Within r²SCAN, hexagonal CaAgSn [P$\bar{6}$m2] is found to have a net transport spin polarization along the majority-spin direction of 0.00 %, a minimum plasma frequency over all directions of 1.75 eV, a free-carrier plasma frequency along the direction where it is highest of 3.48 eV, a ρλ product of 36.0 10⁻¹⁶ Ω m², a resistivity times electron mean free path along the axis where the product is smallest of 27.6 10⁻¹⁶ Ω m² and a ρλ figure of merit along the least favorable axis of 90.9 10⁻¹⁶ Ω m².
Within r2SCAN+rVV10, the (10$\bar{2}$) face of monoclinic TlBiP$_2$Se$_6$ [P2$_1$/c] is found to have a γ$_{surf}$ of 0.33 J m-2.
Within r²SCAN, orthorhombic La$_3$Al$_2$ [Immm] is found to have a magnetic moment of 0.00 μ_B/atom.
PrRh2P [Cmcm] was studied in r²SCAN, where its D$_{calc}$ equals 8.72 g/cm3, its E$_{compound}$ − E$_{competing}$ phases equals -12 meV per atom and its total DOS at the Fermi energy equals 0.44 per eV per atom.
monoclinic Ga$_2$Ti$_2$O$_7$ [P2$_1$/c] was studied in r2SCANh, of the electrons alone, at long wavelengths, where its refractive index anisotropy (Δn) equals 0.094 and its refractive index equals 1.936.
Within r2SCAN+U, tetragonal Mn$_3$Pt$_{34}$O$_{40}$ [I4/mmm] (remark: the magnetic order is undecided) is found to have a largest local moment of 4.08 μ_B, a magnetisation μ$_{0M}$ of 0.11 T, an abs((N_↑ − N_↓)/(N_↑ + N_↓)) at E$_F$ of 5 % and a ferromagnetic stabilization energy relative to the lowest competing magnetic order of -1 meV per magnetic atom.
Within r2SCAN+U, normal spinel MgAl$_2$O$_4$ is found to have a V/N of 9.4 Å³ per atom. As measured, MgAl2O4 (Fd-3m) has a volume of 9.45 Å³/atom (diffraction).
Within r²SCAN, YNi3Si2 [C2/m] is found to have a V/N of 13.9 Å³ per atom.
Within r²SCAN, tetragonal ThNBr [P4/nmm] is found to have a modulus of rigidity of 28 GPa and a tensile modulus of 68 GPa.
Within r2SCAN, from the optical spectrum, tetragonal TaNi$_4$P$_2$ [P4$_2$/mnm] is found to have a plasma frequency of the conduction electrons of 2.82 eV.
tetragonal MnFeCo$_6$ [P4/mmm] was studied in r²SCAN, where its largest local moment equals 3.39 μ_B, its magnetisation μ$_{0M}$ equals 2.28 T, its abs((N_↑ − N_↓)/(N_↑ + N_↓)) at E$_F$ equals 68 % and its ferromagnetic stabilization energy relative to the lowest competing magnetic order equals 136 meV per magnetic atom.
Within r²SCAN, orthorhombic Li$_{10}$BaMg$_2$ [Fmmm] is found to have a V/N of 25.4 Å³ per atom.